Zr3S2Se4, neutral vacant zirconium site (next to 4 S and 2 Se) in a sheet, 27-atom supercell | DFT (LDA) | calculated max. energy gap near EF: 1.310 eV | calculated gap between the highest occupied and lowest unoccupied levels: 1.310 eV
cubic SrTiO3 | TPSS | calculated max. energy gap near EF: 1.893 eV | calculated gap between the highest occupied and lowest unoccupied levels: 1.893 eV [experiment: band gap = 3.1 eV (powder, diffuse reflectance)]
Ag2ZnI4 (Pmn2_1, orthorhombic) | evGW0@PBEsol | calculated max. energy gap near EF: 3.503 eV | calculated gap between the highest occupied and lowest unoccupied levels: 3.503 eV
Ca4TiN4 (P-1, triclinic), scandium dopant on a titanium site, site fraction 1/4 | r2SCAN0 (remark: doubtful: the run may have ended in a false, metastable or unconverged electronic or spin state) | calculated max. energy gap near EF: 2.170 eV | calculated gap between the highest occupied and lowest unoccupied levels: 0.000 eV | total magnetic moment per cell: 0.500 Bohr magnetons | max. atomic spin moment ms: 0.264 Bohr magnetons
K2LiBO3 (C2, monoclinic) | DFT-HSE06 | calculated max. energy gap near EF: 5.389 eV | calculated gap between the highest occupied and lowest unoccupied levels: 5.389 eV
InGa2AlAs4 (I-42m, tetragonal) | r2SCAN0 | calculated max. energy gap near EF: 2.205 eV | calculated gap between the highest occupied and lowest unoccupied levels: 2.205 eV
Ge6S3SeTe2 (Pm, monoclinic), neutral vacant germanium site (site 5 of 6), 24-atom supercell | DFT-PBEsol | calculated max. energy gap near EF: 0.500 eV | calculated gap between the highest occupied and lowest unoccupied levels: 0.000 eV
α-quartz SiO2 (P3_221, trigonal) | LC-ωPBE | calculated max. energy gap near EF: 13.50 eV | calculated gap between the highest occupied and lowest unoccupied levels: 13.50 eV [experiment: band gap = 9.0 eV (quartz, approximate)]
InGaAl3Sb5 (R3m, rhombohedral) | r2SCAN+D3(BJ) | calculated max. energy gap near EF: 0.524 eV | calculated gap between the highest occupied and lowest unoccupied levels: 0.524 eV
stannite-type Cu2ZnSiTe4, cobalt dopant on a silicon site, site fraction 1/4 | DFT-HSE06 (remark: doubtful: the moment doesn't fit the electron count, so bands are partly filled on this k-mesh) | calculated max. energy gap near EF: 0.620 eV | calculated gap between the highest occupied and lowest unoccupied levels: 0.000 eV | total magnetic moment per cell: 2.5 Bohr magnetons | max. atomic spin moment ms: 2.358 Bohr magnetons [experiment: undoped Cu2ZnSiTe4 (tetragonal, I-42m): band gap = 1.47 eV]
cubic CaSiO3 perovskite (Pm-3m, cubic), gadolinium dopant on a calcium site, site fraction 1/8 | DFT-r2SCAN | calculated max. energy gap near EF: 4.453 eV | calculated gap between the highest occupied and lowest unoccupied levels: 0.000 eV
RbCaVCl6 (P312, trigonal), neutral chlorine interstitial, 27-atom supercell | DFT-HSE06 (remark: doubtful) | calculated max. energy gap near EF: 1.851 eV
SrCu2O2 (I41/amd), Cd substituting for Cu, 25% Cd | AK13 | calculated max. energy gap near EF: 0.524 eV | calculated gap between the highest occupied and lowest unoccupied levels: 0.000 eV [experiment: undoped SrCu2O2 (tetragonal, I41/amd): band gap = 3.3 eV (direct)]
double perovskite La2ZnTiO6, chlorine dopant on an oxygen site (site 3 of 3), site fraction 1/24 | DFT-r2SCAN | calculated max. energy gap near EF: 3.145 eV | calculated gap between the highest occupied and lowest unoccupied levels: 0.264 eV [experiment: undoped La2ZnTiO6 (P21/c): band gap = 3.9 eV (powder, diffuse reflectance)]
monoclinic wolframite ScNbO4, silicon dopant on an oxygen site (next to 2 Nb and 1 Sc), Si doping level: 12.5% | HISS | calculated max. energy gap near EF: 2.500 eV | calculated gap between the highest occupied and lowest unoccupied levels: 1.907 eV [experiment: undoped ScNbO4 (monoclinic wolframite-type, P2/c): band gap = 4.8 eV (powder, UV-vis diffuse reflectance)]
ZrS3 (P21/m), Fe substituting for S (site 1 of 3), 2.78% Fe | DFT-HSE06 | calculated max. energy gap near EF: 1.145 eV | calculated gap between the highest occupied and lowest unoccupied levels: 1.145 eV | total magnetic moment per cell: 2 Bohr magnetons | max. atomic spin moment ms: 2.865 Bohr magnetons [experiment: undoped ZrS3 (P21/m): band gap = 1.91 eV]
NaMoTl2F6 (Fm-3m, cubic), germanium dopant on a thallium site, site fraction 1/8 | PBEsol0 (remark: doubtful: the moment doesn't fit the electron count, so bands are partly filled on this k-mesh) | calculated max. energy gap near EF: 2.721 eV | calculated gap between the highest occupied and lowest unoccupied levels: 0.000 eV | total magnetic moment per cell: 12 Bohr magnetons | max. atomic spin moment ms: 1.959 Bohr magnetons
Ag3MnP2O8 (P-1, triclinic), neutral vacant oxygen site (site 1 of 4), 42-atom supercell | DFT-HSE06 | calculated max. energy gap near EF: 1.967 eV | calculated gap between the highest occupied and lowest unoccupied levels: 1.967 eV | total magnetic moment per cell: 12 Bohr magnetons | max. atomic spin moment ms: 4.258 Bohr magnetons
MgCd6Se3Te4 (R3m), neutral Te vacancy (site 3 of 4), 42-atom cell | r2SCAN+D4 | calculated max. energy gap near EF: 0.902 eV | calculated gap between the highest occupied and lowest unoccupied levels: 0.902 eV
SnS2 (I41/amd) | LMBJ | calculated max. energy gap near EF: 2.142 eV | calculated gap between the highest occupied and lowest unoccupied levels: 2.142 eV [experiment: SnS2 (berndtite, P-3m1): band gap = 2.1 eV]
Ga3Al2B3P8 (P222), Ge substituting for Ga (site 2 of 2), 1 in 6 | DFT-PBEsol | calculated max. energy gap near EF: 0.547 eV | calculated gap between the highest occupied and lowest unoccupied levels: 0.000 eV
In7GaPAs7 (P1, triclinic), neutral vacant indium site (site 2 of 7), 32-atom supercell | DFT-HSE06 | calculated max. energy gap near EF: 0.409 eV | calculated gap between the highest occupied and lowest unoccupied levels: 0.000 eV
Ge2S3Se (Cm, monoclinic), phosphorus dopant on a sulfur site (site 2 of 3), P doping level: 8.33% | HSE06+D3(BJ) | calculated max. energy gap near EF: 1.796 eV | calculated gap between the highest occupied and lowest unoccupied levels: 1.796 eV | total magnetic moment per cell: 1 Bohr magnetons | max. atomic spin moment ms: 0.367 Bohr magnetons
In3GaS4 (Pm, monoclinic), neutral vacant sulfur site (site 4 of 4), 32-atom supercell | DFT-HSE06 | calculated max. energy gap near EF: 1.069 eV | calculated gap between the highest occupied and lowest unoccupied levels: 1.069 eV